DFT results

According to HISS, CrFeCoPb (F-43m) has a calculated Eg of 0.00 eV.
At the HSE06 level, ordered Hf0.5Ti0.5Ag2Al (P-6m2, No. 187) (at the lattice parameters of HfTiPd4Al2) shows a calculated Eg of 0.00 eV.
According to HSE06, BPSi2 (I-42d, No. 122) (pressurized to 4 GPa) has a calculated Eg of 0.88 eV.
According to sX-LDA, ordered Cs0.5Na0.5SnSb (P-3m1, No. 164) has a calculated Eg of 0.00 eV.
According to vdW-DF3-opt1, Te (P3121) (+3% shear strain between [0001] and [1-100]) (remark: doubtful: it relaxed to a cell whose proportions differ from the given one's by over 8%) has a calculated Eg of 0.00 eV. When unstrained Te (P3221) is measured, the band gap is 0.33 eV.
At the HSE06 level, pseudocubic P4Si3 (P-43m, No. 215) (ε_biax = +0.75% in the (110) plane) shows a calculated Eg of 1.04 eV.
According to HSE06, BaIn2SeTe3 (C2, No. 5) has a calculated Eg of 1.95 eV.
At the r²SCAN+D3(BJ) level, Hf2S2Se4Sn (P3m1, No. 156) (+1% uniaxial deformation along [11-20]) shows a calculated Eg of 0.66 eV.
According to PBEsol+D3(BJ), BaHNSr (R3m, No. 160) has a calculated Eg of 1.41 eV.
At the HSE06 level, AlN (F-43m) (-1.5% uniaxial strain along [111]) shows a calculated Eg of 4.54 eV. Measurements on unstrained AlN (zinc blende, F-43m) find a band gap of 5.34 eV (indirect).
According to HISS, D03 Fe3Ge has a calculated Eg of 0.00 eV.
At the HSE06 level, AsGa3P2 (C222, No. 21) shows a calculated Eg of 2.03 eV.
According to HSE06, GaNi2Zn (Fm-3m, No. 225) has a calculated Eg of 0.00 eV.
According to GW (G₀W₀@r²SCAN), Bi3Cs2K2Mg4Sb (I4mm, No. 107) has a calculated Eg of 1.34 eV.
At the rev-vdW-DF2 level, Sn2PtSSe5 (P3m1) (at 4 GPa) shows a calculated Eg of 0.00 eV.
According to r²SCAN, Al2As2Ca (R-3m, No. 166) has a calculated Eg of 0.48 eV.